1. orthorhombic indium monosulfide, (101)-oriented surface: r2SCAN+rVV10 surface energy 0.47 J/m²
2. Ag<sub>2</sub>HgGeTe<sub>3</sub>Se (#8): HSE06 with spin-orbit coupling theoretical band gap 0.35 eV
3. Ti6CSe2 (P-62m), (21-30) surface: r2SCAN surface energy 1.22 J/m²
4. bismuth indium telluride BiInTe (#164): r2SCAN+rVV10 bulk modulus 24 GPa
5. erbium arsenide (#225): r2SCAN, from the optical spectrum plasma energy of the free electrons 2.03 eV
6. RbIO2F2 (Pca21): r2SCAN+rVV10 shear modulus 9 GPa, Young's modulus 24 GPa
7. yttrium hafnium nitride Y<sub>5</sub>Hf<sub>3</sub>N<sub>8</sub> (#166): r2SCAN density 8.54 g/cm³, energy above competing phases 7 meV/atom, cohesive energy 6.85 eV/atom, states at Fermi level 0.20 per eV per atom
8. rubidium protactinium fluoride Rb<sub>2</sub>PaF<sub>7</sub> (#15): r2SCAN+rVV10 energy of formation -3.80 eV per atom
9. hexagonal KZn4SbO7 (P6_3mc, #186): r2SCAN volume 12.5 Å³ per atom [observed: volume 12.50 Å³/atom (293 K, diffraction)]
10. MnAs2O6 (P-31m): Boltzmann equation in r2SCAN+U share of the lattice thermal conductivity that is tunnelling between modes at 300 K by the Boltzmann equation in r2SCAN+U 2.00 %, mean width of the phonons, as a share of their frequency, at 300 K by the Boltzmann equation in r2SCAN+U 1.02 %
11. lithium vanadium fluoride LiVF<sub>3</sub> (#161), temperature: 300: HSE06 (remark: without scattering by spins) lattice thermal conductivity in its best direction at 300 K by the Boltzmann equation in HSE06 3.89 W/(m K), mean lattice thermal conductivity with one isotope of each element at 300 K by the Boltzmann equation in HSE06 3.62 W/(m K), lattice thermal conductivity along a at 300 K by the Boltzmann equation in HSE06 3.47 W/(m K), lattice thermal conductivity along b at 300 K by the Boltzmann equation in HSE06 3.47 W/(m K), lattice thermal conductivity along c at 300 K by the Boltzmann equation in HSE06 3.89 W/(m K)
12. cesium yttrium telluride CsYTe<sub>4</sub> (#125): r2SCAN+rVV10 energy of formation -1.13 eV per atom
13. InTeCl (P21/c): HSE06, with r2SCAN's spin-orbit correction theoretical band gap in the photodiode 2.39 eV
14. potassium tantalum telluride KTa<sub>2</sub>Te<sub>4</sub> (#25): r2SCAN+rVV10 density 7.01 g/cm³, energy above competing phases 26 meV/atom, cohesive energy 4.54 eV/atom
15. BaCaMgP2 (Cmc21): r2SCAN+rVV10 lattice thermal conductivity along a at 300 K by the Boltzmann equation in r2SCAN 3.40 W/(m K), lattice thermal conductivity along b at 300 K by the Boltzmann equation in r2SCAN 1.84 W/(m K), lattice thermal conductivity along c at 300 K by the Boltzmann equation in r2SCAN 2.66 W/(m K), free path beyond which half of the heat is carried at 300 K by the Boltzmann equation in r2SCAN 30.4 nm, mean lattice thermal conductivity with one isotope of each element at 300 K by the Boltzmann equation in r2SCAN 2.66 W/(m K), share of the heat-carrying phonons' scattering that is by four-phonon collisions at 300 K by the Boltzmann equation in r2SCAN 4.5 %
16. Y2Bi2O (C2/m): Eliashberg theory (on r2SCAN's linear response, with PBEsol's spin-orbit correction) thermodynamic critical field at 0 K 0 mT